With r2SCAN+D4, we obtain for P<sub>3</sub>H<sub>5</sub>F<sub>10</sub> [P1] a computed band gap E<sub>g</sub> of 7.4 eV.
With r2SCAN, we obtain for LaTiTaO<sub>6</sub> (lanthanum titanium tantalum oxide) [Pna2<sub>1</sub>] a computed band gap E<sub>g</sub> of 3.5 eV.
With r2SCAN+rVV10, we obtain for PbThF<sub>6</sub> (lead thorium fluoride) [Pmma] a computed band gap E<sub>g</sub> of 5.5 eV.
With HSE06, we obtain for YPtP (yttrium platinum phosphide) [P6<sub>3</sub>/mmc] a computed band gap E<sub>g</sub> of 0.0 eV.
With PBE, we obtain for CsCaSb (cesium calcium antimonide) [P6<sub>3</sub>/mmc] a computed band gap E<sub>g</sub> of 0.5 eV.
With r2SCAN, we obtain for cubic RuPtBe2 [Fm-3m] a computed band gap E<sub>g</sub> of 0.0 eV.
With HSE06, we obtain for monoclinic Bi4IrI3 [C2/m] a computed band gap E<sub>g</sub> of 0.5 eV.
With PBE, we obtain for NaGaSe<sub>2</sub> (sodium gallium selenide) [I-42d] a computed band gap E<sub>g</sub> of 1.8 eV.
With HSEsol, we obtain for Ba<sub>2</sub>ZrSnO<sub>6</sub> (barium zirconium tin oxide) [P4/mmm] a computed band gap E<sub>g</sub> of 4.2 eV. When BaZr0.5Sn0.5O3 (alloy, Pm-3m) is measured, the band gap is 4.2 eV (UV-vis diffuse reflectance at room temperature).
Calculations on CdHgAsI<sub>2</sub> [P2<sub>1</sub>/c] with HSE06 yield a computed band gap E<sub>g</sub> of 1.7 eV.
Calculations on KFeF<sub>3</sub> (potassium iron fluoride) [I4/mcm] with r2SCAN+U yield a computed band gap E<sub>g</sub> of 3.3 eV.
With r2SCAN, we obtain for BaPb<sub>2</sub>CoO<sub>5</sub> (barium lead cobalt oxide) [I4/mcm] a computed band gap E<sub>g</sub> of 0.2 eV.
With r2SCAN+rVV10, we obtain for stannite HgCu<sub>2</sub>GeTe<sub>4</sub> [I-42m] a computed band gap E<sub>g</sub> of 0.0 eV.
With HSEsol, we obtain for BeSe (beryllium selenide) [P6<sub>3</sub>mc] a computed band gap E<sub>g</sub> of 3.8 eV. Experiment gives BeSe (adamantine, F-43m) a band gap of 4.3 eV (300 K).
Calculations on TlCuHfTe<sub>3</sub> (thallium copper hafnium telluride) [Cmcm] with HSE06 yield a computed band gap E<sub>g</sub> of 0.5 eV.
With HSE06, we obtain for ordered BiGa<sub>0.5</sub>Al<sub>0.5</sub>O<sub>3</sub> [Cm] a computed band gap E<sub>g</sub> of 3.2 eV.
With HSE06, we obtain for rhombohedral sodium hexafluorobismuthate [R-3] a computed band gap E<sub>g</sub> of 5.4 eV.
With r2SCAN, we obtain for CeFe10Al2 [C2/m] a computed band gap E<sub>g</sub> of 0.0 eV.
With PBE, we obtain for calcite-type FeBO<sub>3</sub> [R-3c] a computed band gap E<sub>g</sub> of 0.8 eV.
With HSE06, we obtain for K<sub>4</sub>PtSe<sub>5</sub> (potassium platinum selenide) [Pmm2] a computed band gap E<sub>g</sub> of 1.9 eV.
Calculations on CsAgI<sub>2</sub> (cesium silver iodide) [P4/nmm] with HSE06 yield a computed band gap E<sub>g</sub> of 2.4 eV.
Calculations on K<sub>4</sub>Mn<sub>3</sub>F<sub>12</sub> (potassium manganese fluoride) [I4/mmm] with r2SCAN+U yield a computed band gap E<sub>g</sub> of 0.6 eV.
With HSE06, we obtain for Bi<sub>2</sub>Sn<sub>2</sub>Se<sub>5</sub> (bismuth tin selenide) [P-3m1] a computed band gap E<sub>g</sub> of 0.6 eV.
Calculations on Rb<sub>2</sub>LuYO<sub>4</sub> (rubidium lutetium yttrium oxide) [P-3m1] with HSE06 with spin-orbit coupling yield a computed band gap E<sub>g</sub> of 5.1 eV.
Calculations on Rb3Au3P2 [R-3m] with HSE06 yield a computed band gap E<sub>g</sub> of 1.8 eV.
Calculations on NaAsF<sub>6</sub> [Fm-3m] with r2SCAN yield a computed band gap E<sub>g</sub> of 6.5 eV.
With r2SCAN, we obtain for RbAg4Sb2 [R-3m] a computed band gap E<sub>g</sub> of 0.0 eV.
With r2SCAN, we obtain for FeCrO<sub>3</sub> (iron chromium oxide) [Pnma] a computed band gap E<sub>g</sub> of 1.4 eV. In experiments on FeCrO3 (alloy, R-3c), the band gap is 1.67 eV (diffuse reflectance at room temperature).
Calculations on LiBO2 [Pnma] with HSE06 yield a computed band gap E<sub>g</sub> of 7.4 eV. When LiBO2 (P21/c) is measured, the optical gap is 7.56 eV (vacuum-UV transmission cutoff).
With HSE06, we obtain for MnLa<sub>3</sub>P<sub>3</sub>Se [R3m] a computed band gap E<sub>g</sub> of 0.7 eV.
Calculations on BaSrHf2O6 [I-42m] with G0W0 with spin-orbit coupling yield a computed band gap E<sub>g</sub> of 6.0 eV.
With r2SCAN, we obtain for RbLuS<sub>2</sub>O<sub>8</sub> [P-3m1] a computed band gap E<sub>g</sub> of 6.2 eV.